Formula & Symmetry & Case & lab value & Method & Result \\
\hline
ε-TiH2 & I4/mmm & O substituting for H, 6.25% O & - & DFT (r2SCAN) & unit cell dimension a 3.152 Å; c 4.458 Å; doped-site bond distance d$_{avg}$, averaged over the 10 nearest neighbours 2.152 Å; lattice volume change on a per-atom basis 3.649 % \\
monoclinic ordered Ga$_{1.5}$Al$_{0.5}$O$_3$ & Cm & Si$_{\mathrm{Ga}}$ center (site 3 of 3), 1-in-9 replacement & - & DFT (PBEsol) & unit cell dimension a 12.20 Å; lattice parameter b 3.000 Å; c 5.791 Å; doped-site bond distance d$_{avg}$, averaged over the 4 nearest neighbours 1.663 Å; lattice volume change on a per-atom basis 0.621 % \\
orthorhombic Cd$_2$ZnTe$_3$ & Imm2 & As$_{\mathrm{Te}}$ center (next to 2 Cd and 2 Zn), with 6.67% arsenic & - & DFT (PBEsol) & unit cell dimension a 4.429 Å; lattice parameter b 13.39 Å; c 6.355 Å; doped-site bond distance d$_{avg}$, averaged over the 4 nearest neighbours 2.495 Å; lattice volume change on a per-atom basis -1.792 % \\
ordered Hf$_{0.5}$Ti$_{0.5}$Ge$_{0.5}$Si$_{1.5}$ & - & (100)-oriented slab, around 9 Å in thickness, indices relative to the ordered structure's axes & - & DFT (PBEsol) & unit cell dimension a 5.029 Å; lattice parameter b 8.435 Å; mean nearest-neighbour distance 2.561 Å; geometric thickness (center to center of the outermost atoms) 6.458 Å \\
Si2CGe & Cm & - & - & DFT (PBEsol) & unit cell dimension a 12.60 Å; lattice parameter b 3.450 Å; c 6.121 Å; density 3.885 g/cm³; mean nearest-neighbour distance 2.039 Å; β angle of the conventional unit cell 115.2 degrees \\
tetragonal PdNiGe & P4/nmm & Co$_{\mathrm{Ni}}$ center, with 25% cobalt & - & DFT (PBEsol) & unit cell dimension a 3.573 Å; c 6.231 Å; doped-site bond distance d$_{avg}$, averaged over the 8 nearest neighbours 2.416 Å; lattice volume change on a per-atom basis -0.225 % \\
monoclinic CuAlSiSe$_4$ & C2 & Mg$_{\mathrm{Cu}}$ center, 1-in-6 replacement & - & DFT (PBE) & unit cell dimension a 7.816 Å; lattice parameter b 10.72 Å; c 8.169 Å; doped-site bond distance d$_{avg}$, averaged over the 4 nearest neighbours 2.572 Å; lattice volume change on a per-atom basis 1.756 % \\
ordered InAlSe$_{1.5}$Te$_{1.5}$ & - & Br$_{\mathrm{Te}}$ center (next to 1 Al and 2 In) in a sheet, 1-in-6 replacement & - & DFT (PBE) & unit cell dimension a 3.925 Å; lattice parameter b 7.157 Å; geometric thickness (center to center of the outermost atoms) 7.033 Å; doped-site bond distance d$_{avg}$, averaged over the 3 nearest neighbours 3.054 Å; ΔA$_{atom}$/A$_{atom}$ -0.893 % \\
trigonal YCuOTe & P3m1 & - & - & DFT (PBE) & unit cell dimension a 4.006 Å; c 6.178 Å; density 5.726 g/cm³; mean nearest-neighbour distance 2.253 Å; smallest interatomic separation 2.082 Å \\
trigonal In$_2$AlP$_3$ & P3m1 & - & - & DFT (PBE) & unit cell dimension a 4.102 Å; c 10.08 Å \\
CoPdAs & Pnma & - & - & DFT (PBE) & unit cell dimension a 6.517 Å; lattice parameter b 3.687 Å; c 6.922 Å; density 9.596 g/cm³; mean nearest-neighbour distance 2.394 Å; smallest interatomic separation 2.307 Å \\
rhombohedral ordered GaSe$_{0.5}$S$_{0.5}$ & R3m & Sb$_{\mathrm{S}}$ center, 1-in-7 replacement & - & PBE+D3(BJ) & unit cell dimension a 3.746 Å; c 23.21 Å; doped-site bond distance d$_{avg}$, averaged over the 3 nearest neighbours 2.609 Å; lattice volume change on a per-atom basis 1.501 % \\
beta-silver telluride & P2$_1$/c & - & a = 8.162, b = 4.467, c = 8.973 Å (monoclinic beta phase, P21/c setting, on the paper's own axes) & DFT (PBEsol) & unit cell dimension a 7.834 Å; lattice parameter b 4.400 Å; c 8.981 Å \\
LN-type zinc metastannate & - & - & a = 5.262, c = 14.003 Å (powder) & DFT (r2SCAN) & unit cell dimension a 5.280 Å; c 14.04 Å \\
tetragonal RuCoSi$_2$ & P4/mmm & Ge$_{\mathrm{Si}}$ center, 1-in-16 replacement & - & DFT (PBEsol) & unit cell dimension a 2.887 Å; c 5.529 Å; doped-site bond distance d$_{avg}$, averaged over the 14 nearest neighbours 2.675 Å; lattice volume change on a per-atom basis 0.833 % \\
L12 Au3Ni & Pm-3m & - & - & DFT (PBEsol) & unit cell dimension a 3.971 Å; density 17.23 g/cm³; mean nearest-neighbour distance 2.808 Å; smallest interatomic separation 2.808 Å \\
orthorhombic ordered Ge$_{0.5}$Si$_{0.5}$O$_2$ & Cmmm & N$_{\mathrm{O}}$ center (next to 1 Ge and 2 Si), doped with 25% nitrogen and biaxially strained by +1% in the (001) plane (tetragonal {001}) & - & DFT (PBEsol) & unit cell dimension a 6.145 Å; lattice parameter b 6.202 Å; c 2.840 Å; doped-site bond distance d$_{avg}$, averaged over the 3 nearest neighbours 1.874 Å; lattice volume change on a per-atom basis 2.159 % \\
trigonal HgSiN$_2$ & P3m1 & - & - & DFT (PBE) & unit cell dimension a 3.134 Å; c 5.958 Å; density 8.410 g/cm³; mean nearest-neighbour distance 1.863 Å; smallest interatomic separation 1.639 Å \\
tetragonal CaIn$_2$Si$_2$ & P4mm & - & - & DFT (PBEsol) & unit cell dimension a 4.357 Å; c 7.154 Å \\
gold (Au) & - & - & a = 4.078 Å (fcc), density 19.32 g/cm³ (cast) & DFT (PBEsol) & unit cell dimension a 4.083 Å; density 19.22 g/cm³; mean nearest-neighbour distance 2.887 Å; average bond length from Au to its 12 closest atoms 2.887 Å \\
rhombohedral yttrium orthoaluminate (YAlO$_3$) & R3 & - & - & DFT (PBE) & unit cell dimension a 5.203 Å; c 15.82 Å \\
cubic perovskite KMgF3 & - & rubidium atom occupying a potassium lattice site, 1 out of 7 & - & DFT (r2SCAN) & unit cell dimension a 3.983 Å; doped-site bond distance d$_{avg}$, averaged over the 12 nearest neighbours 2.843 Å; lattice volume change on a per-atom basis 0.897 % \\
strontium monosilicide (SrSi) & - & (100)-oriented slab, approximately 9 Å thick & - & DFT (LDA) & unit cell dimension a 3.968 Å; lattice parameter b 11.15 Å; mean nearest-neighbour distance 2.783 Å; geometric thickness (center to center of the outermost atoms) 7.297 Å \\
tetragonal ordered Mg$_{0.25}$Zn$_{0.75}$O & I-42m & Ga$_{\mathrm{Zn}}$ center (site 1 of 2), 1-in-12 replacement & - & DFT (PBEsol) & unit cell dimension a 4.564 Å; c 9.124 Å; doped-site bond distance d$_{avg}$, averaged over the 4 nearest neighbours 1.892 Å; lattice volume change on a per-atom basis 0.746 % \\